| Compound | Symmetry | System | Theory | Remark | Result | experimental value |
|---|---|---|---|---|---|---|
| 21R-SiC | R3m | +3.6% biaxial strain in the (0001) plane, other dimensions held | GGA-PBE | - | ⟨dNN⟩ 1.913 Å; distance from silicon to the closest atom in its first coordination shell 1.911 Å; maximum distance from Si to its first-shell neighbors 1.953 Å | - |
| ZnGeN2 | R3m, rhombohedral | under uniaxial strain of +1% in the [0001] direction | PET-OMAD-S+D3(BJ) (machine-learned potential) | without LO-TO splitting | top zone-centre optical mode 772 1/cm | unstrained ZnGeN2 (Pna21): highest zone-centre phonon = 785.9 cm⁻¹ (single crystal, polarized micro-Raman) |
| CdAl2HfO6 | P-3m1 | -1.5% biaxial strain in the (0001) plane | GGA-PBE | - | lowest ω_opt(Γ) (< 0 if imaginary) 73.10 1/cm; orientationally averaged electronic relative permittivity εr,∞ 4.306 | - |
| Sr3ZrSn2O9 | P-3m1 | - | GGA-PBE | - | D_calc 5.789 g cm⁻³; ⟨dNN⟩ 2.223 Å; a 5.836 Å; cell parameter along the c axis 7.152 Å; mean distance between the strontium site and the 12 closest atoms 2.919 Å | - |
| Lu2O3 | R-3, rhombohedral | - | GGA-PBE | - | bulk modulus B0 121 GPa | Lu2O3 (Ia-3): bulk modulus = 161 GPa (powder, sonic resonance) |
| CoRuSi4 | R-3m, rhombohedral | - | GGA-PBE | - | average DOS within approximately ±0.2 eV of the Fermi level 0.330 states/eV per atom | - |
| CdPbSe2 | P4mm | at 2 GPa | rVV10 | - | mean atomic volume 27 A^3/atom | - |
| ordered In0.6Al0.4As | Cm, monoclinic | +1.5% biaxial (001) strain at constant perpendicular cell length | r2SCAN meta-GGA | - | ⟨dNN⟩ 2.550 Å; distance from indium to the closest atom in its first coordination shell 2.640 Å; maximum distance from In to its first-shell neighbors 2.676 Å | - |
| SnPb3SeTe3 | P4/mmm, tetragonal | under uniaxial strain of -1% in the [110] direction | GGA-PBEsol | - | mean atomic volume 31 A^3/atom | - |
| Sn2Ru | I4/mcm, tetragonal | - | r2SCAN meta-GGA | - | average DOS within approximately ±0.2 eV of the Fermi level 0.595 states/eV per atom | - |
| rock salt YSb | Fm-3m, cubic | using the YBi cell parameters | DFT-LDA | - | average DOS within approximately ±0.2 eV of the Fermi level 0.146 states/eV per atom | - |
| Ge2Sn9C | P3m1, trigonal | - | rev-vdW-DF2 | - | E_f 0.4 eV atom⁻¹ | - |
| Mo2Ru | P-3m1, trigonal | - | GGA-PBEsol | - | average DOS within approximately ±0.2 eV of the Fermi level 1.311 states/eV per atom; Fermi-surface average of vF 4.026 10⁵ m/s | - |
| TiHfPb2O6 | I4mm, tetragonal | +1% biaxial strain parallel to (100) | PET-OMAD-S+D3(BJ) (machine-learned potential) | - | mean atomic volume 13 A^3/atom | - |
| BiCa6SbN2 | Fm-3m, cubic | - | PET-OMat-S (machine-learned potential) | - | bulk modulus B0 55 GPa | - |
| RuNiGeSi | P21 | -1% uniaxial strain along [010] | GGA-PBE | - | mean atomic volume 13 A^3/atom | - |